First-principles data

Q: What does GLLB-SC give for Ge₃N₈Sn₃ (space group C2, #5) (+1% [100] uniaxial strain, lateral dimensions fixed) (remark: doubtful)?
A: The directionally averaged hole effective mass (harmonic mean) is 1.987 m₀.

Task: estimate the GGA-PBE result for AlGaSb₂ (space group F4̄3m, #216).
Answer: electron effective mass 0.05 m₀

Task: estimate the PBE+D3(BJ) result for α-HgS (remark: without LO-TO splitting).
Answer: highest optical phonon frequency at Γ 316 cm-1
In experiments on it, the highest zone-centre phonon is 347.6 cm⁻¹ (cinnabar, powder, Raman spectroscopy).

Task: estimate the revPBE result for C₂Na₂Pd (space group P3̄m1, #164).
Answer: calculated bandgap energy 0.81 eV
In the lab, it shows a smallest direct gap of 2.09 eV (powder, diffuse reflectance).

Task: estimate the r2SCAN+rVV10 result for CuPt-ordered AsIn₂P (space group R3m, #160) (remark: doubtful: it includes the strain energy of another functional's geometry).
Answer: ΔE relative to the P3m1 ordered structure (17% unlike pairs) 0.313 meV atom⁻¹

Q: What does GGA-PBEsol give for Ga₅In₃N₈ (space group Pm, #6) (biaxially strained by +1% in the (001) plane)?
A: The distance from In to its farthest first-shell neighbor is 2.179 angstrom and the ε_zz (z normal to the (001) plane) is -0.734 %.

Q: What does GGA-PBE give for NiSi₃Zr₃ (space group C2/m, #12)?
A: The largest atomic spin magnetic moment is 0.000 μB.

Task: estimate the GGA-PBE result for CaI₃Rb (space group Pnma, #62).
Answer: heat of formation -1.79 eV atom⁻¹

Task: estimate the GGA-PBEsol result for In4AsN3 (space group Cm).
Answer: heat of formation 0.11 eV atom⁻¹

Q: What does PET-MAD-S 1.6 (machine-learned potential) give for CdSe₃Te₄Zn₆ (space group R3m, #160) (remark: without LO-TO splitting)?
A: The highest optical phonon frequency at Γ is 229 cm-1.

Task: estimate the PET-OMat-S (machine-learned potential) result for GeN₈Sn₅ (space group R3̄m, #166).
Answer: C44 85.18 GPa, Voigt-Reuss-Hill Poisson ratio ν_VRH 0.244, Vickers hardness H_V from an empirical formula 15.02 GPa, aggregate compressional wave velocity V_P 6.449 km/s, S-wave velocity of the polycrystalline material 3.753 km/s and Debye temperature Θ_D from the average sound velocity 526.2 K

Task: estimate the PET-MAD-S 1.6 (machine-learned potential) result for MgNi₂P (space group Pnma, #62) (-1% uniaxial strain parallel to [001]).
Answer: average volume per atom 12.5 Å³ per atom

Task: estimate the GFN1-xTB (tight binding) result for B3N2P (space group Cm) (remark: doubtful).
Answer: electron effective mass 2.23 m₀

Q: What does GGA-PBE give for Ge₂Si (space group Imm2, #44)?
A: The average volume per atom is 22.7 Å³ per atom.

Q: What does GGA-PBE give for SSn₂Te (space group Cm, #8) (-2% uniaxial strain parallel to [100]) (remark: doubtful)?
A: The average volume per atom is 28.5 Å³ per atom.

Q: What does CHGNet 0.3.0 (machine-learned potential) give for Ga₄Li₂PtRh (space group R3̄m, #166)?
A: The average volume per atom is 14.4 Å³ per atom.